Computed values

With PBEsol+D3, we obtain for C16H14IN3S2 (space group P1, triclinic) a conduction-band effective mass of 4.18 m0.

Calculations on Al1 Au1 Cu2 Mg4 (space group C2/m, monoclinic) with HSE (remark: doubtful) yield a volume per atom of 17 Å3/atom.

Calculations on Ba2LaTaO6 (space group C2/m) (+0.5% uniaxial strain along [100]) with r²SCAN (remark: doubtful) yield a directional harmonic mean hole mass ⟨1/mh*⟩⁻¹ of 1.706 m0.

With MS2, we obtain for Ge2 Li1 P3 (space group Cc, monoclinic) (remark: doubtful: it includes the strain energy of another functional's geometry) a formation enthalpy of -0.2 eV/atom.

With GGA-PBEsol, we obtain for TiRh6Au2 (space group Immm) a calculated band gap of 0.0 eV.

With PET-OMat-S (machine-learned potential), we obtain for Cr1 Ir7 (space group Fm-3m, cubic) a softest optical mode frequency at q = 0 (negative if unstable) of 89.11 cm⁻¹.

Calculations on Ge2 Se1 Sn2 Te3 (space group Pm, monoclinic) with EV93 yield a directional harmonic mean hole mass ⟨1/mh*⟩⁻¹ of 0.348 m0.

With SevenNet-l3i5 (machine-learned potential), we obtain for C3 Cr2 Ti2 (space group C2/m, monoclinic) a G_VRH of 87.10 GPa, a Hill Young's modulus EH of 225.6 GPa, a Poisson's ratio (Hill) of 0.295, a vL (polycrystal) of 7.490 km/s, an aggregate shear-wave velocity VS of 4.040 km/s and a Debye characteristic temperature from elastic data of 613.5 K.

With GGA-PBEsol, we obtain for Nb2 O6 Sr1 (space group P-31m, trigonal) (-1.6% biaxial strain in the (0001) plane) (remark: doubtful: two programs disagree under PBEsol) a directional harmonic mean hole mass ⟨1/mh*⟩⁻¹ of 3.746 m0.

With MS-B86bl, we obtain for MnCoZn6 (space group Fm-3m) a DOS within ~0.2 eV of EF of 0.403 states/eV per atom, a degree of spin polarisation around EF of -8.20 % and a largest atomic spin magnetic moment of 2.607 Bohr magnetons.

Calculations on C7H6ClNO4S (space group P-1, triclinic) (-0.5% uniaxial strain along [001]) with GAM (remark: doubtful: the cell may not be fully relaxed) yield a calculated band gap of 2.6 eV.

Calculations on Ag2 Si2 Sr1 (space group I4/mmm, tetragonal) (+1% biaxial strain in the (001) plane) with r²SCAN yield an εzz (z normal to the (001) plane) of -0.840 %.

With GGA-PBEsol, we obtain for Ca1 P2 Sr1 Zn1 (space group Cmc21, orthorhombic) a volume per atom of 23 Å3/atom.

With r²SCAN+D4, we obtain for C9H6AuClN3PS3 (space group P-1, triclinic) (at 2 GPa) a volume per atom of 12 Å3/atom. In the lab, C9H6AuClN3PS3 (P-1) at ambient pressure shows a volume of 14.03 Å³/atom (100 K, diffraction).

Calculations on La1 Zn4 (space group Cmcm, orthorhombic) (+1.8% shear strain between [001] and [100]) with GGA-PBEsol yield a DOS within ~0.2 eV of EF of 0.608 states/eV per atom, an energy relative to the unstrained structure of 0.994 meV atom⁻¹ and a σ_shear of 0.925 GPa.

Calculations on MnZn6 (space group Cmmm) with MACE-MPA-0 (machine-learned potential) yield a formation enthalpy of 0.0 eV/atom.

Calculations on 3R-YCuO2 with r²SCAN yield a calculated band gap of 3.0 eV. As measured, YCuO2 (phase not stated) has an optical gap of 3.5 eV.

Calculations on TiSOCl6 (space group P-1) (-1% biaxial strain in the (001) plane) with HSE06+D3(BJ) yield a calculated band gap of 3.7 eV.

With r²SCAN, we obtain for As3 Ga4 In1 N2 (space group Imm2, orthorhombic) a D_calc of 5.831 g/cm3, a mean NN distance of 2.248 Å, a unit-cell parameter a of 3.756 Å, a cell parameter along the b axis of 3.804 Å, a lattice constant c of 25.77 Å and an average distance from the N site to its 4 nearest neighbors of 2.114 Å.

Calculations on Mg3 Se2 Te1 (space group Immm, orthorhombic) (+2% biaxial strain in the (010) plane) with OFR2 yield a directional harmonic mean hole mass ⟨1/mh*⟩⁻¹ of 0.554 m0, an energy relative to the unstrained structure of 6.439 meV atom⁻¹ and an average of the two in-plane principal stresses (tension taken as positive) of 2.346 GPa.

Calculations on Ga4 Mn1 Pt5 (space group P4/mmm, tetragonal) with optB86b-vdW yield a net spin moment of 0.4 Bohr magnetons per atom.

Calculations on Al3 As2 Sb1 (space group P-3m1, trigonal) (P-3m1 order with 33% unlike pairs) with TPSS yield a calculated band gap of 0.0 eV.

With rVV10, we obtain for C8H7ClO2Ru (space group P-1, triclinic) a formation enthalpy of -0.3 eV/atom.

With EAM (force field), we obtain for Co4 Fe3 Ni5 (space group Pmm2, orthorhombic) a bulk modulus K of 160 GPa.

With PET-OMat-S (machine-learned potential), we obtain for Co1 Fe2 Ni2 Pt1 (space group P4mm, tetragonal) a softest optical mode frequency at q = 0 (negative if unstable) of 75.82 cm⁻¹.

With GGA-PBEsol, we obtain for Ag1 Si1 Y1 (space group P63/mmc, hexagonal) a D_calc of 6.224 g/cm3, a mean NN distance of 2.702 Å, a unit-cell parameter a of 4.329 Å, a lattice constant c of 7.395 Å and an average distance from the Ag site to its 3 nearest neighbors of 2.499 Å.

With GGA-PBEsol, we obtain for Hg2 Pb2 Te5 Zn1 (space group I-4m2, tetragonal) a D_calc of 6.733 g/cm3, a mean NN distance of 2.836 Å, a unit-cell parameter a of 4.623 Å, a lattice constant c of 35.06 Å and an average distance from the Pb site to its 4 nearest neighbors of 3.111 Å.

Calculations on Mn1 O6 Ra1 Se1 (space group P312, trigonal) (at 6 GPa) with HSEsol yield a net spin moment of 0.3 Bohr magnetons per atom.

Calculations on Ta2WMoN4 (space group P3m1) (at 8 GPa) with r²SCAN-L yield a DOS within ~0.2 eV of EF of 0.303 states/eV per atom.

With r²SCAN, we obtain for Cu6 O8 Zn1 (space group Fm-3m, cubic) (-1.5% uniaxial strain along [111], other dimensions held) a DOS within ~0.4 eV of EF of 0.452 states/eV per atom, an energy relative to the unstrained structure of 2.022 meV atom⁻¹ and a uniaxial stress (tension positive) of -2.994 GPa.

Calculations on Cu1 F6 Zr1 (space group I4/m, tetragonal) with MACE-MPA-0 (machine-learned potential) yield a volume per atom of 17 Å3/atom.

With r²SCAN+D3(BJ), we obtain for Br1 Lu1 O1 (space group Pmmn, orthorhombic) (on the lattice of ScOBr) a conduction-band effective mass of 0.70 m0.